{"formula": "Mg6SSe5", "sg": "C2/m, No. 12", "xc": "PET-OMAD-S (machine-learned potential)", "average volume per atom [Å^3/atom]": 20}
{"formula": "Ca6SnO8", "sg": "Fm-3m", "case": "at 1.5 GPa", "xc": "LDA", "average volume per atom [Å^3/atom]": 14}
{"formula": "strontium calcium mercury fluoride SrCaHgF6", "sg": "Imm2, No. 44", "xc": "SevenNet-l3i5 (machine-learned potential)", "average volume per atom [Å^3/atom]": 15}
{"formula": "AsBa2HgSb", "sg": "P2_1/m, No. 11", "xc": "PET-OMAD-S (machine-learned potential)", "average volume per atom [Å^3/atom]": 36}
{"formula": "ScMnFe4 intermetallic", "sg": "F-43m, No. 216", "xc": "r²SCAN+rVV10", "average volume per atom [Å^3/atom]": 14}
{"formula": "copper zirconium selenide CuZrSe2", "sg": "P-3m1, No. 164", "xc": "r²SCAN-L", "average volume per atom [Å^3/atom]": 19}
{"formula": "SiO2 (silica)", "sg": "Cc, No. 9", "xc": "non-SCC DFTB (tight binding)", "average volume per atom [Å^3/atom]": 14, "expt.": "volume 14.74 Å³/atom (diffraction)"}
{"formula": "Y2InGaN4", "sg": "Amm2", "xc": "GGA-PBEsol", "average volume per atom [Å^3/atom]": 16}
{"formula": "CsRbTeF4Br2", "sg": "I-4m2", "xc": "SevenNet-0 (machine-learned potential)", "average volume per atom [Å^3/atom]": 30}
{"formula": "cesium sodium molybdenum chloride CsNaMoCl6", "sg": "P312, No. 149", "xc": "r²SCAN", "average volume per atom [Å^3/atom]": 34}
{"formula": "strontium silver selenide SrAg2Se2", "sg": "P-3m1, No. 164", "xc": "r²SCAN", "average volume per atom [Å^3/atom]": 25}
{"formula": "Ti4NbCo5 intermetallic", "sg": "P4/mmm, No. 123", "xc": "r²SCAN+rVV10", "average volume per atom [Å^3/atom]": 13}
{"formula": "hafnium tin telluride HfSnTe4", "sg": "P-1, No. 2", "xc": "rVV10", "remark": "doubtful: it relaxed to a cell whose proportions differ from the given one's by over 8%", "average volume per atom [Å^3/atom]": 33}
{"formula": "Ag2F5OP", "sg": "Imm2, No. 44", "xc": "r²SCANh", "average volume per atom [Å^3/atom]": 16}
{"formula": "CaHMgP", "sg": "R-3m, No. 166", "case": "-1% (11-20) biaxial strain", "xc": "r²SCAN", "average volume per atom [Å^3/atom]": 18}
{"formula": "La2O2S3Sr2", "sg": "C2/m, No. 12", "xc": "MACE-MPA-0+D3(BJ) (machine-learned potential)", "average volume per atom [Å^3/atom]": 24}
{"formula": "BeZn4S4Te", "sg": "R3m", "xc": "PET-OMAD-S (machine-learned potential)", "average volume per atom [Å^3/atom]": 20}
{"formula": "wurtzite aluminum antimonide", "case": "-0.75% (0001) biaxial strain", "xc": "PBEsol+D3", "average volume per atom [Å^3/atom]": 28, "expt.": "unstrained AlSb (F-43m): volume 28.86 Å³/atom (diffraction)"}
{"formula": "Ba2GaTaO6", "sg": "Fm-3m", "xc": "MACE-MPA-0+D3(BJ) (machine-learned potential)", "average volume per atom [Å^3/atom]": 13}
{"formula": "AuAsS2", "sg": "P-1", "xc": "GGA-PBEsol", "average volume per atom [Å^3/atom]": 23}
{"formula": "ordered YSc0.5In0.5N2", "sg": "Pmmm, No. 47", "xc": "HSE06", "average volume per atom [Å^3/atom]": 13}
{"formula": "tungsten molybdenum nitride WMoN", "sg": "Imma, No. 74", "xc": "HSEsol", "average volume per atom [Å^3/atom]": 12}
{"formula": "Ca2Pt3Au intermetallic", "sg": "R-3m, No. 166", "xc": "r²SCAN+rVV10", "average volume per atom [Å^3/atom]": 19}
{"formula": "Cd2HgSSe2", "sg": "P1", "xc": "HSE06", "average volume per atom [Å^3/atom]": 28}